compound  symmetry  case  method  remark  calculated band gap Eg [eV]  expt.
L10 CoNi  P4/mmm  at 15 GPa  vdW-DF-cx  -  0.00  -
cubic lanthanum dihydride  -  under uniaxial strain of +1.5% in the [001] direction  PBE+D3(BJ)  -  0.00  unstrained LaH2 (Fm-3m): band gap = 0 eV (metallic, no gap)
Cu3TeS3Cl  R3m  +3% shear strain between [1-100] and [11-20]  HSE06  -  1.69  -
yttrium fluoride (YF3)  Pnma, No. 62  -  HSE06@PBE  -  10.03  -
MoCu  P4/nmm, No. 129  -  LDA (VWN)  -  0.00  -
Ca3O2Se  P-3m1, No. 164  -  HSEsol  -  2.26  -
Hf2TiVO8  P-42m, No. 111  using the Hf2ZrTiO8 cell parameters  PBEsol  doubtful: the gap is so narrow that the bands may be crossed or inverted  0.12  -
orthorhombic TiNiSi  Pnma, No. 62  biaxially strained by +1% in the (001) plane  PBEsol  -  0.00  -
InGaScAlO6  Cm, No. 8  -  GLLB-SC  -  5.00  -
Pb2MgSSe2  Immm, No. 71  biaxially strained by +2% in the (010) plane  PBE  -  0.74  -
FePt2Ni  P4/mmm, No. 123  under uniaxial strain of +2% in the [001] direction  PBEsol  -  0.00  -
SrCd2F6  P-3m1  on the lattice of SrCa2F6  HSE06@PBE  -  5.73  -